DFT results

Q: What does HSE06@PBE give for the (110) surface of aluminum antimonide (space group F-43m, #216) (8.8 Å film)?
A: The calculated VBM–CBM gap is 1.35 eV.
When bulk AlSb (sphalerite, F-43m) is measured, the band gap is 1.6 eV (298 K).

Task: estimate the DFT (LDA) result for the (100) surface of Co2NiSi6 (space group I4/mmm) (7.6 Å film).
Answer: calculated VBM–CBM gap 0.00 eV

Task: estimate the mBJ result for InGaSc2O6 (space group Cm).
Answer: calculated VBM–CBM gap 4.69 eV

Q: What does DFT-HSE06 give for zinc-blende GaAs (space group F-43m)?
A: The calculated VBM–CBM gap is 1.02 eV.
In experiments on it, the band gap is 1.43 eV (bulk).

Task: estimate the rev-vdW-DF2 result for the (001) surface of MnP-type rhodium germanide (9.7 Å film).
Answer: calculated VBM–CBM gap 0.00 eV
In the lab, bulk RhGe (Pnma) shows a band gap of 0 eV (a metal, no gap).

Task: estimate the DFT-PBE result for the (001) surface of Nb4N5 (space group I4/m, #87) (4.3 Å film).
Answer: calculated VBM–CBM gap 0.00 eV

Task: estimate the HSE06@PBE result for the (11-20) surface of Mg2SSe (space group R-3m, #166) (3.8 Å film).
Answer: calculated VBM–CBM gap 2.83 eV

Q: What does DFT-PBEsol give for the (10-10) surface of w-indium(III) nitride (9.2 Å film)?
A: The calculated VBM–CBM gap is 0.34 eV.
As measured, bulk InN (wurtzite, P63mc) has a band gap of 0.7 eV (298 K, approximate).

Task: estimate the LDA (VWN) result for a thin (110)-oriented layer of IrAl (about 11 Å thick, with W for the outermost Al).
Answer: calculated VBM–CBM gap 0.00 eV

Task: estimate the DFT-r2SCAN result for the (11-20) surface of Cd3Hg2S3Se2 (space group R3m, #160) (8.6 Å film).
Answer: calculated VBM–CBM gap 1.44 eV

Q: What does GLLB-SC give for a thin (001)-oriented layer of hafnia (about 8 Å thick, with W for the outermost Hf)?
A: The calculated VBM–CBM gap is 1.53 eV.

Q: What does PBE0@PBE give for the (110) surface of chalcopyrite silver thiogallate (space group I-42d, #122) (6.1 Å film)?
A: The calculated VBM–CBM gap is 3.67 eV.
In experiments on bulk AgGaS2 (I-42d), the band gap is 2.56 eV.